formula & space group & system & theory & remark & result & experiment \\
\hline
Y$_{2}$ScAg$_{3}$ & No. 123 & - & PET-OMAD-S (machine-learned potential) & without LO-TO splitting & highest Γ-point phonon frequency 186 1/cm & - \\
Zn$_{6}$SeTe$_{5}$ & No. 115 & - & PBEsol & - & second-order elastic constant C$_{13}$ 41.63 GPa; second-order elastic constant C$_{33}$ 72.48 GPa; second-order elastic constant C$_{44}$ 32.89 GPa; Hill-averaged Poisson ratio 0.296; v$_{L}$ (polycrystal) 3.869 km s⁻¹; transverse wave speed c$_{T}$ in a polycrystalline solid 2.082 km s⁻¹ & - \\
CdSn$_{3}$Te$_{4}$ & No. 123 & - & PET-OMat-S (machine-learned potential) & - & volume 31.9 A^3/atom & - \\
TiNbC$_{2}$ & No. 25 & - & PBEsol & without LO-TO splitting & highest Γ-point phonon frequency 571 1/cm & - \\
ZnPd3Cu4 & Im-3m & - & HSE06 & - & D(E) averaged from about 0.4 eV below to about 0.4 eV above E$_{F}$ 0.229 states/eV per atom; ω$_{max}$(Γ) of the simulation cell 238.1 1/cm & - \\
PtAu$_{2}$Cu$_{4}$ & No. 139 & - & PBEsol & - & formation energy 0.02 eV/atom & - \\
In$_{2}$Al$_{3}$P$_{4}$As & No. 160 & - & HSE06 & - & calculated band gap E$_{g}$ 1.33 eV & - \\
Cu$_{2}$AuIn & No. 123 & - & PBEsol & - & K$_{0}$ 138 GPa & - \\
SrZn$_{2}$AlGe & No. 107 & - & MS-PBEl & - & formation energy -0.32 eV/atom & - \\
InPS4 & I-4 & +1% uniaxial strain along [001] & TM & - & volume 23.6 A^3/atom & unstrained InPS4 (I-4): volume 23.87 Å³/atom (diffraction) \\
SrNb$_{2}$Pt$_{2}$ & No. 139 & - & r²SCAN+SOC & - & D(E) averaged from about 0.2 eV below to about 0.2 eV above E$_{F}$ 1.103 states/eV per atom & - \\
Ni$_{5}$ZnAl$_{2}$ & No. 65 & - & rMS-RPBEl & doubtful: it includes the strain energy of another functional's geometry & formation energy -0.48 eV/atom & - \\